| Formula | Space group | System | Theory | Remark | Volume [Å³ per atom] | measured |
|---|---|---|---|---|---|---|
| orthorhombic SnGeSi2O8 | No. 47 | +2.4% uniaxial strain along [010] | rigid-ion Morse (force field) | - | 9.7 | - |
| cuprite-type silver oxide | - | - | PBE | - | 18.8 | volume = 17.50 Å³/atom (diffraction) |
| trigonal AlGaNAs | No. 156 | - | PBE | - | 17.1 | - |
| hexagonal Al6CuIr | No. 187 | at 10 GPa | PET-MAD-S 1.6 (machine-learned potential) | - | 14.3 | - |
| rhombohedral lanthanum aluminate | No. 167 | - | r2SCAN | - | 10.9 | volume = 11.05 Å³/atom (diffraction) |
| rock-salt barium sulfide | No. 225 | +2% uniaxial strain along [110] | AM05 | - | 32.6 | unstrained BaS (Fm-3m): volume = 32.58 Å³/atom (diffraction) |
| trigonal GeSi3O8 | No. 149 | P312 order with 38% unlike pairs | r2SCAN | - | 16.1 | - |
| SnSi6Ge7 | R3m | - | GFN1-xTB (tight binding) | - | 23.8 | - |
| Cd2ZnSSe2 | Cm | - | LDA | - | 24.4 | - |
| rhombohedral Zn3CuSbO6 | No. 167 | - | PBE | - | 12.9 | - |
| rhombohedral NbTaC2 | No. 166 | -3% biaxial strain in the (0001) plane | PET-MAD-S 1.6 (machine-learned potential) | - | 10.9 | - |
| monoclinic InBAl2N4 | No. 8 | - | vdW-DF2 | - | 11.3 | - |
| monoclinic Sn8S3Se3Te2 | No. 6 | -1.5% uniaxial strain along [100] | optB88-vdW | - | 30.3 | - |
| MgZnO2 | P-4m2 | - | LDA | - | 11.5 | - |
| rhombohedral CsPbCl3 (cesium lead chloride) | No. 160 | -0.5% biaxial strain in the (0001) plane | SevenNet-l3i5 (machine-learned potential) | doubtful | 37.6 | unstrained CsPbCl3 (Pm-3m): volume = 35.22 Å³/atom (diffraction) |
| CdZnSe2 | P3m1 | - | PBE | - | 26.6 | - |